compound  symmetry  case  functional  remark  result  observed
HfTi2C  Cmmm, no. 65  -  r²SCAN  -  density 7.61 g/cm³; energy above competing phases 77 meV/atom; cohesive energy 6.34 eV/atom; states at Fermi level 0.72 per eV per atom  -
cupric nitrate  Pmc2_1, no. 26  -  r²SCAN+U+rVV10  -  largest atomic moment 0.70 μB; magnetisation 0.00 T; lead of parallel spins over the best other order -16 meV per magnetic atom  -
Sb2O3  Pccn  neutral Sb vacancy  r²SCAN+rVV10  -  change of the net moment by a vacancy 1 μB  -
Ba6Sr3In2As6Te3  Aem2, no. 39  -  r²SCAN+rVV10  -  net moment 0.0 μB per atom  -
Ge3Sb2O9  P6_3/m, no. 176  face: (1 0 0)  a search for surface states (r²SCAN)  -  calculated part of the gap that surface states fill 1.21 eV; calculated reach of filled surface states into the gap 0.72 eV; calculated reach of empty surface states into the gap 0.49 eV  -
Mg4Te3Se  I-42m  -  HSE06  -  calculated least direct gap 3.14 eV; calculated band gap with spin-orbit coupling 2.89 eV  -
1T-vanadium(IV) sulfide  -  -  r²SCAN+rVV10  -  energy of formation -1.0 eV per atom  -
Ho3Rh2Si3  Cmcm  -  r²SCAN  -  density 8.70 g/cm³; energy above competing phases 4 meV/atom; states at Fermi level 0.46 per eV per atom  -
Tm6Ni16Ga7  Fm-3m, no. 225  -  a learned potential, on a structure that the potential relaxed and DFT didn't  -  volume by a learned potential, on a structure that it relaxed and DFT didn't 14.39 Å³ per atom; formation energy by a learned potential, on a structure that it relaxed and DFT didn't -0.583 eV per atom; energy above rivals by a learned potential, on a structure that it relaxed and DFT didn't -9 meV per atom  -
tetragonal bismuthyl bromide  P4/nmm, no. 129  -  HSE06  -  calculated band gap 3.1 eV  band gap = 2.79 eV (tetragonal layered BiOBr, powder, UV-visible diffuse reflectance)
ordered TiGe1.5Si0.5  Pmma, no. 51  (112)-oriented surface  r²SCAN  -  surface energy 1.3 J/m²  -
HgCrO4  P21/c  -  r²SCAN+U  -  energy of formation -1.3 eV per atom  -
Ti6V7C12  R-3, no. 148  -  r²SCAN  -  density 5.37 g/cm³; energy above competing phases 64 meV/atom; cohesive energy 6.83 eV/atom; states at Fermi level 0.36 per eV per atom  -
Cr2SnF8  P2/c, no. 13  -  r²SCAN  -  mean surface energy of the equilibrium shape 0.53 J/m²; share of the equilibrium shape on its main form of face 46 %; flatness of the equilibrium shape 1.38; elongation of the equilibrium shape 1.08; sphericity of the equilibrium shape 0.84; formation energy of a 5 nm particle -2.839 eV per atom  -
ZnGa2Se2S2  P-421m  -  r²SCAN  -  calculated least direct gap 1.86 eV  -
Co2Si-type distrontium germanide  -  (001)-oriented surface  r²SCAN  -  ionization potential 2.5 eV  -
ScTi3N4  Cmmm, no. 65  neutral nitrogen-site vacancy, N-rich conditions  r²SCAN  -  defect formation energy 3.2 eV  -
LaRu2ZnP  P4/nmm, no. 129  -  r²SCAN  -  density 8.39 g/cm³; energy above competing phases 18 meV/atom; cohesive energy 5.03 eV/atom; states at Fermi level 0.30 per eV per atom  -
K2Cu2ThS4  C2/m, no. 12  (20-1)-oriented surface  r²SCAN  -  surface energy 0.3 J/m²  -
Nb2MoO8  P1  -  r²SCAN  -  shear modulus 56 GPa; Young's modulus 147 GPa  -
K3BiS3  P2_13, no. 198  neutral sulfur-site vacancy, S-rich conditions  r²SCAN+rVV10  -  defect formation energy 2.5 eV  -
Bi4GeSe7  P-3m1, no. 164  -  r²SCAN+D4  -  density 7.17 g/cm³; energy above competing phases 17 meV/atom  -
Mg7Ga8SnSe12S8  P-1, no. 2  -  HSE06+D3  -  net moment 0.0 μB per atom  -
Li3Tl3Cu2In2S10  C2  -  HSE06  -  calculated least direct gap 1.23 eV; calculated band gap with spin-orbit coupling 1.24 eV  -
Cr3Ir2Au2  I4/mmm, no. 139  -  PBEsol  -  net moment 0.0 μB per atom  -
trivanadium pentoxide  P-1, no. 2  (01-2)-oriented surface  r²SCAN+U  with the H2O split  adsorption energy of H2O on a metal or metalloid ion -1.60 eV; adsorption energy of CO on a metal or metalloid ion less that of H2O 0.86 eV  -
Zn4Ti3Ge3O16  P1, no. 1  -  r²SCAN  -  electronic permittivity 4.66; lowest optical vibration at Γ 89 cm⁻¹; highest vibration at Γ, with the longitudinal shift 822 cm⁻¹  -
KEuCo4P4  Cmmm, no. 65  -  r²SCAN  -  volume 16 Å³ per atom  -
Zn7Mo16TcO56  P1, no. 1  -  r²SCAN  -  density 3.41 g/cm³; energy above competing phases 81 meV/atom; cohesive energy 5.26 eV/atom  -
L12 MgPt3  -  (110)-oriented surface  r²SCAN+rVV10  -  work function 4.8 eV  -
Mo5Ga  P-3m1, no. 164  (11-21)-oriented surface  r²SCAN  -  surface energy 2.7 J/m²  -
CaLaAsTe  F-43m, no. 216  -  r²SCAN+rVV10  -  volume 31 Å³ per atom  -